Q: What does HSE06@PBE give for MoSTe (P63mc)?
A: The calculated Eg is 0.74 eV.

Q: What does PBE+D3 give for a neutral Cd vacancy in MgCdZnO₃ (No. 156) (periodic cell with 24 atoms)?
A: The calculated largest eigenvalue gap in the neighborhood of the Fermi level is 1.303 eV and the calculated electronic gap between occupied and empty levels is 0.000 eV.

Task: estimate the PBEsol result for a (010) film of HfNi (about 15 Å thick).
Answer: work function φ 3.96 eV

In experiments on the (110) surface of ZnS (F-43m), the electron affinity is 3.8 eV ((110) face, photoemission ionisation energy minus band gap).
Q: What does HSE06@PBE give for the (110) surface of zinc-blende ZnS (F-43m) (15.4 Å film)?
A: The E_vac − E_CBM is 3.55 eV.